Calculated properties

* CrMoO₃F₃ (space group R3, No. 146): r2SCAN+U mass per unit volume 4.09 g/cc
* Mg(ClO₄)₂·4H₂O (space group C2/m, No. 12): r2SCAN+D3 mass per unit volume 2.14 g/cc, energy above the convex hull of competing phases 43 meV/atom
* YMg2Ni9 (space group R-3m): r2SCAN rigidity modulus 72 GPa, elastic modulus (E) 186 GPa
* Li₃Cu₈Se₈ (space group P4/mmm, No. 123): r2SCAN+rVV10 ΔH_f -0.4 eV per atom
* Cr₅GaSi₂ (space group I4/mcm, No. 140), double counting: fixed, kelvin: 600: PBEsol+DMFT at 600 K with a fixed double counting spectral weight on magnetic ions normalised to the total at the poorer edge of the DMFT energy gap, assigned 0 if there is no gap or a broad band sets it 0.0 %
* CrPO₄ (space group I4₁md, No. 109): r2SCAN+U mass per unit volume 4.63 g/cc, energy above the convex hull of competing phases 314 meV/atom
* KZn4P3 (space group R-3m): r2SCAN+rVV10 mean atomic volume 20 Å³ per atom [experimental value: volume = 20.19 Å³/atom (200 K, diffraction)]
* KCuZnTe₂ (space group I4̄m2, No. 119): r2SCAN+rVV10 mean atomic volume 27 Å³ per atom
* CuZnPS₄ (space group I4̄, No. 82): r2SCAN mass per unit volume 3.43 g/cc, energy above the convex hull of competing phases -18 meV/atom, cohesive energy 3.46 eV per atom
* Rh3Sn (space group I4/mmm): r2SCAN mass per unit volume 11.77 g/cc, energy above the convex hull of competing phases -9 meV/atom, cohesive energy 5.18 eV per atom, density of states at the Fermi energy 0.64 per eV per atom
* MgTlBi (space group Pnma, No. 62): r2SCAN+rVV10 mean atomic volume 30 Å³ per atom
* PbLuAgF₆ (space group P6̄, No. 174): HSE06 mean atomic volume 14 Å³ per atom
* Rb₂CdTcBr₆ (space group Fm3̄m, No. 225): r2SCAN magnetic moment per atom 0.0 μB per atom
* Cs₂ScInBr₆ (space group Fm3̄m, No. 225): an optimally tuned hybrid (PBE-based, with a spin-orbit correction) excess of the minimum direct energy gap over E_g as predicted by the optimally tuned hybrid 0.00 eV
* MnSO4 (space group I41/amd), double counting: following, kelvin: 600: PBEsol+DMFT at 600 K spectral weight on magnetic ions normalised to the total at the poorer edge of the DMFT energy gap, assigned 0 if there is no gap or a broad band sets it 0.0 %, DMFT average long-lived local moment per Mn atom 4.9 μB
* CsLuZn₃Se₅ (space group R3m, No. 160): r2SCAN+rVV10 mean atomic volume 26 Å³ per atom
* Pt₂TeSe₃ (space group P3m1, No. 156): HSE06 computed direct band gap 1.00 eV
* CsBi (space group P212121): PBE mass per unit volume 5.28 g/cc, energy above the convex hull of competing phases -36 meV/atom, cohesive energy 2.03 eV per atom
* Cs₂Be₂(SO₄)₃ (space group P1, No. 1): r2SCAN magnetic moment per atom 0.0 μB per atom
* KYTa₂O₇ (space group I4̄m2, No. 119): HSE06 mean atomic volume 14 Å³ per atom
* ScPd₂Si₂ (space group I4/mmm, No. 139): r2SCAN mass per unit volume 6.52 g/cc, energy above the convex hull of competing phases -4 meV/atom, cohesive energy 5.16 eV per atom, density of states at the Fermi energy 0.51 per eV per atom
* PdPt₂S₆ (space group P3̄1m, No. 162): r2SCAN+rVV10 interlayer sliding barrier 4.23 meV/Å², interlayer slip barrier (harder-to-shear interface if there are two) 4.23 meV/Å²
* Ba2MgBe3P4 (space group C222): diffusion Monte Carlo on cohesion (with LDA's fixed nodes, against r2SCAN+rVV10) change in cohesive energy on going from DFT to diffusion QMC -0.34 eV per atom
* RbAsO₂ (space group Pbcm, No. 57): r2SCAN high-frequency dielectric constant ε_∞ (r2SCAN) 3.05